We ran hybrid DFT (HSE06) on Al substituting for Pt (site 5 of 5) in TaPt14Cu (P4/mmm) (3.57% Al) and found that its D(E) averaged from about 0.4 eV below to about 0.4 eV above E_F is 0.641 states/eV per atom. We ran DFT (r2SCAN) on Ru substituting for Al (site 2 of 2) in D022 VAl3 (I4/mmm) (1 in 27) and found that its unit-cell edge length a is 3.738 Å, its unit-cell edge length c is 8.268 Å, its doped-site bond distance d_avg, averaged over the 12 nearest neighbours is 2.698 Å and its ΔV_atom/V_atom is -0.015 %. Experimentally, TaSi2 (P6422) has a bulk modulus of 192.5 GPa (295 K, resonant ultrasound spectroscopy). We ran PET-OMat-S (machine-learned potential) on C40 TaSi2 (P6422) and found that its B_0 is 180 GPa. We ran r²SCAN-L on monoclinic O2Rb (C2/c) and found that its D(E) averaged from about 0.2 eV below to about 0.2 eV above E_F is 1.763 states/eV per atom. When cubic Al2RhRu (Fm-3m) is calculated with MACE-MPA-0 (machine-learned potential), the cell volume per atom is 13.5 Å3/atom. We ran r²SCAN+SOC on the (100) surface of TaPd3 (Pmmn) (6.8 Å film) and found that its D(E) averaged from about 0.2 eV below to about 0.2 eV above E_F is 0.438 states/eV per atom. When monoclinic GeSi5Ta3 (C2) is calculated with DFT (r2SCAN), the D(E) averaged from about 0.2 eV below to about 0.2 eV above E_F is 0.311 states/eV per atom. We ran DFT (PBEsol) on Ga substituting for Cd (site 1 of 2) in MgCdTe2 (P1) (1 in 8) and found that its ΔE_sub is 1.03 eV. When the point defect V_Si⁰ (site 3 of 5) in orthorhombic GeSi11 (C222) (24-atom supercell, Ge-rich conditions) is calculated with vdW-DF-cx (remark: doubtful: it includes the strain energy of another functional's geometry), the defect formation energy is 3.35 eV. When Ag2In2Sn (P4/mbm) is calculated with OFR2 (remark: doubtful), the D(E) averaged from about 0.2 eV below to about 0.2 eV above E_F is 0.453 states/eV per atom. We ran hybrid DFT (HSE06) on La substituting for Sr in SrNi2Si2N (I4/mmm) (1 in 5) and found that its ΔE_sub is -1.11 eV. When monoclinic AsGa6N3P2 (Pm) is calculated with DFT (LDA), the D(E) averaged from about 0.4 eV below to about 0.4 eV above E_F is 0.038 states/eV per atom. We ran PET-OMat-S (machine-learned potential) on PtCuAl (F-43m) and found that its lowest optical-branch frequency at the BZ center (negative for an imaginary mode) is 177.9 cm⁻¹. We ran hybrid DFT (HSE06) on SrScCuSSe2 (Cmcm) and found that its theoretical energy band gap is 1.65 eV. We ran WC on S substituting for Se in Sr3SeTe2 (C2/m) (1 in 5) (remark: doubtful: it includes the strain energy of another functional's geometry) and found that its ΔE_sub is -0.11 eV. When the point defect W_Cr (site 1 of 2) in rhombohedral Cr2HfN4Zr (R3m) (1 out of 8) is calculated with DFT (PBEsol), the unit-cell edge length a is 3.096 Å, the unit-cell edge length c is 29.28 Å, the doped-site bond distance d_avg, averaged over the 6 nearest neighbours is 2.130 Å and the ΔV_atom/V_atom is 0.841 %. When orthorhombic CuMn2Pb3Sc3 (Amm2) is calculated with vdW-DF (remark: doubtful: it includes the strain energy of another functional's geometry), the energy of mixing ΔE_mix (reference states: ScCuPb and ScMnPb, both in space group P-62m) is -17.08 meV per atom. In the lab, HfO3Sr (Pnma) shows a formation enthalpy of -426.26 kcal/mol (298 K). We ran DFT (r2SCAN) on tetragonal HfO3Sr (P4/mbm) and found that its heat of formation is -3.74 eV per atom. When the point defect Zn_Cu (next to 12 Co, 3 Cu and 1 Nb) in monoclinic Co8Cu2NbTi (Cm) (1 out of 6) is calculated with SOGGA11, the D(E) averaged from about 0.4 eV below to about 0.4 eV above E_F is 1.484 states/eV per atom, the degree of spin polarisation around E_F is -33.84 %, the total magnetization of the cell is 18.62 Bohr magnetons and the highest spin magnetic moment among all atomic sites is 1.192 Bohr magnetons. We ran hybrid DFT (HSE06) on tetragonal Al3Ni4Pd (P4/mmm) and found that its theoretical energy band gap is 0.00 eV. We ran DFT (r2SCAN) on the (101) surface of PdNi2Al3 (P4/mmm) (8.3 Å film) and found that its average nearest-neighbour interatomic distance is 2.448 Å, its separation of the film's two opposite outermost atomic planes is 7.200 Å and its closest atom–atom distance is 2.350 Å. When CsI3V (P63/mmc) is measured, the volume is 38.72 Å³/atom (diffraction). When hexagonal CsI3V (P63/mmc) is calculated with DFT (r2SCAN) (remark: not the ground state), the cell volume per atom is 40.6 Å3/atom. When the point defect Cd_Al in orthorhombic AgAlO2 (1 out of 8) is calculated with DFT (r2SCAN), the ΔE_sub is 7.28 eV. We ran r²SCAN+D3(BJ) on the point defect V_Al⁰ (site 1 of 2) in rhombohedral AlBa2O6Ru (R-3m) (40-atom supercell, referenced to the pure elements) (remark: not the ground state; doubtful: it includes the strain energy of another functional's geometry) and found that its defect formation energy is 9.12 eV. We ran DFT (r2SCAN) on the point defect Sc_i⁰ in rhombohedral AlCr2O6Sc (R3) (supercell size: 40 atoms) and found that its theoretical widest DOS gap near the Fermi level E_F is 0.881 eV and its theoretical energy of the lowest unoccupied state relative to the highest occupied state is 0.073 eV. We ran PET-OMAD-S (machine-learned potential) on tetragonal Ga4NbO16P2V (I-4) and found that its B_0 is 15 GPa. When the point defect V_Hg⁰ (site 4 of 4) in monoclinic Hg2SeTe3Zn2 (Pm) (32-atom supercell, referenced to the pure elements) is calculated with MACE-MPA-0 (machine-learned potential), the defect formation energy is 0.43 eV. We ran r²SCAN+SOC on the point defect Ga_Au⁰ in tetragonal Au2GaSrZn (I-4m2) (25-atom supercell, referenced to the pure elements) (remark: doubtful: it includes the strain energy of another functional's geometry) and found that its defect formation energy is 0.31 eV. When the (010) surface of Cs2PdAuO4 (Amm2) (7.8 Å film) is calculated with DFT (r2SCAN), the D(E) averaged from about 0.2 eV below to about 0.2 eV above E_F is 0.729 states/eV per atom. When the point defect Ni_Co⁰ in rhombohedral Co3NiO8 (R-3m) (supercell size: 24 atoms) is calculated with r²SCAN+rVV10, the average outward displacement of the defect's nearest neighbors is 0.002 Å. When cubic CoGeSn(110) surface (F-43m) (film thickness 6.2 Å) is calculated with optB88-vdW, the electron work function is 4.49 eV. We ran SG4 on Ti3Ru3Ir2PtSn3 (Imm2) and found that its cell volume per atom is 15.4 Å3/atom.